{"formula": "FeRh4Si2", "sg": "R-3m", "xc": "BLYP", "theoretical band gap Eg [eV]": 0.00}
{"formula": "Sc2Sb4O8BrCl", "sg": "#139", "xc": "rSCAN", "theoretical band gap Eg [eV]": 1.29}
{"formula": "Zn4RbP3", "sg": "#166", "xc": "r2SCAN", "theoretical band gap Eg [eV]": 0.70}
{"formula": "CsRb3Mg2Sn2", "sg": "Pm", "xc": "HSE06", "theoretical band gap Eg [eV]": 0.60}
{"formula": "rocksalt gallium monoarsenide", "sg": "#225", "case": "in the unit cell of GaP", "xc": "HSEsol+SOC", "theoretical band gap Eg [eV]": 0.00, "experiment": "unstrained GaAs (zincblende, F-43m): band gap 1.42 eV (300 K, spectroscopic ellipsometry)"}
{"formula": "SnAg3NaTe4", "sg": "#215", "xc": "HSE06", "theoretical band gap Eg [eV]": 0.38}
{"formula": "InSbTe2", "sg": "#12", "xc": "HSE06", "theoretical band gap Eg [eV]": 0.67}
{"formula": "Zn3AuAl2", "sg": "#166", "case": "in the unit cell of Mg2AuZn3", "xc": "PBEsol", "theoretical band gap Eg [eV]": 0.00}
{"formula": "CdGeTeO6", "sg": "#162", "case": "-1.5% biaxial (0001) strain at constant perpendicular cell length", "xc": "HSE06+D3(BJ)", "theoretical band gap Eg [eV]": 0.00}
{"formula": "Sn4SSeTe2", "sg": "#65", "case": "pressurized to 1 GPa", "xc": "r2SCAN", "theoretical band gap Eg [eV]": 0.00}
{"formula": "NbSn3SSe7", "sg": "P3m1", "xc": "r²SCAN+D3(BJ)-ATM", "theoretical band gap Eg [eV]": 0.00}
{"formula": "Ga4NSb3", "sg": "#156", "xc": "HSE06", "theoretical band gap Eg [eV]": 0.00}
{"formula": "Sr3BaO3", "sg": "#44", "xc": "PBEsol+D3", "theoretical band gap Eg [eV]": 0.32}
{"formula": "C2H2N6O4", "sg": "P21/c", "case": "at 3 GPa", "xc": "r²SCAN+D3(BJ)", "theoretical band gap Eg [eV]": 3.30}
{"formula": "Hf2Te3SCl4", "sg": "#8", "xc": "evGW0@r²SCAN", "theoretical band gap Eg [eV]": 1.92}
{"formula": "Sc2S3 (discandium trisulfide)", "sg": "#70", "xc": "HSE06", "theoretical band gap Eg [eV]": 2.00, "experiment": "band gap 2.8 eV"}
{"formula": "SrGeV2O8", "sg": "#147", "xc": "HSEsol", "theoretical band gap Eg [eV]": 4.70}
{"formula": "La4NiPt3Sn2", "sg": "Cm", "case": "+2% biaxial strain in the (010) plane, other dimensions held", "xc": "LDA (VWN)", "theoretical band gap Eg [eV]": 0.00}
{"formula": "CdAg2SiS2Se2", "sg": "#5", "xc": "B3LYP", "theoretical band gap Eg [eV]": 2.03}
{"formula": "Sr4As2ClBr", "sg": "#2", "xc": "HSEsol", "theoretical band gap Eg [eV]": 1.20}
{"formula": "Ge3Sn2SeTe4", "sg": "#44", "case": "ε_biax = +2% in the (001) plane", "xc": "r2SCAN", "theoretical band gap Eg [eV]": 0.18}
{"formula": "K2Ti4O9 (potassium tetratitanate)", "sg": "#12", "case": "-2.4% axial strain in the [010] direction", "xc": "r2SCAN", "theoretical band gap Eg [eV]": 3.67, "experiment": "unstrained K2Ti4O9 (C2/m): band gap 3.54 eV (optical absorption edge)"}
{"formula": "Sn3AuPd12", "sg": "#123", "case": "+2% strain along [001], no Poisson relaxation", "xc": "SOGGA", "theoretical band gap Eg [eV]": 0.00}
{"formula": "CrKTeO6", "sg": "#149", "case": "pressurized to 5 GPa", "xc": "PBEsol0", "theoretical band gap Eg [eV]": 3.14}